| crystal | space group | system | method | remark | result | experimental value |
|---|---|---|---|---|---|---|
| blythite (Mn5Si3O12) | - | - | PBE | - | bulk elastic modulus 132 GPa | bulk modulus 151.6 GPa (garnet (blythite), isothermal, high-pressure X-ray diffraction) |
| high-temperature Ru2Ge3 | - | - | r2SCAN-L | - | average volume per atom 16 Å³/atom | volume 14.76 Å³/atom (diffraction) |
| cubic perovskite barium zirconate | - | - | r2SCAN0 | of the electrons alone, at long wavelengths | refractive index 2.01; birefringence magnitude 0.000 | - |
| rocksalt uranium nitride | - | - | HSE06+D3 | - | enthalpy of formation -1.6 eV/atom | formation enthalpy -69.5 kcal/mol (298 K) |
| Ni2MnIn | Fm-3m, No. 225 | - | MS2 | - | magnetic moment 1.3 μB/atom | saturation moment per atom 1.1 μB (powder, ground-state spontaneous magnetisation) |
| Cu2MnIn | Fm-3m, No. 225 | - | PBE | - | average volume per atom 15 Å³/atom | volume 15.02 Å³/atom (diffraction) |
| Na3WO4Cl | P4/nmm, No. 129 | r2SCAN-optimized structure | HSE06 | - | theoretical band-gap energy 6.3 eV | - |
| layered LiVO2 | R-3m | - | r2SCANh | - | lattice parameter a 2.910 Å; length of lattice vector c 14.484 Å | a = 2.841, c = 14.75 Å (layered) |